Calculated properties

chalcopyrite CuBSe2 (space group I-42d), +1% biaxial strain in the (001) plane by rVV10 => calculated smallest direct gap 1.385 eV
ringwoodite (magnesium orthosilicate), -1.5% uniaxial strain along [111] by GAM => calculated smallest direct gap 5.007 eV [lab value: unstrained Mg2SiO4 (forsterite, Pnma): band gap = 8.7 eV (300 K, normal-incidence specular reflectance)]
MgHfIrTl (space group F4̄3m, no. 216), on the lattice of MgHfIrAl by TM => calculated smallest direct gap 1.304 eV
Cs2TlVSe4 (space group I-42m) by mBJ => calculated smallest direct gap 1.935 eV
ScInAl₂O₆ (space group P3̄m1, no. 164), at 4 GPa by LDA (VWN) => calculated smallest direct gap 3.285 eV
Pb₅S₄Te (space group R3̄m, no. 166), +2% biaxial strain in the (11-20) plane, other dimensions held by PBE0 => calculated smallest direct gap 1.591 eV, energy relative to the unstrained cell 8.426 meV/atom, mean in-plane stress, positive in tension 2.292 GPa
Mg₂Al₂S₃Te₂ (space group P3̄m1, no. 164) by HSE06+D3 => calculated smallest direct gap 3.720 eV
Li₄CaBi₂ (space group R3̄m, no. 166) by DFT (LDA) => calculated smallest direct gap 1.028 eV
Mg₅S₂Se₂Te (space group R3m, no. 160) by HISS => calculated smallest direct gap 2.654 eV, hole mass (harmonic mean over directions) 0.477 m_e
Ca₂CdSbBi (space group Cmc2₁, no. 36), on the lattice of Ca2MgSbBi by r2SCAN+D4 => calculated smallest direct gap 0.515 eV
AlPS4 (space group I-4), -2% biaxial strain in the (001) plane by DFT-HSE06 => calculated smallest direct gap 3.844 eV
indium monosulfide (space group Pnnm, no. 58), -1% biaxial strain in the (100) plane by DFT-HSE06 => calculated smallest direct gap 2.651 eV [lab value: unstrained InS (orthorhombic, Pnnm): smallest direct gap = 2.58 eV (single crystal, 10 K, optical absorption)]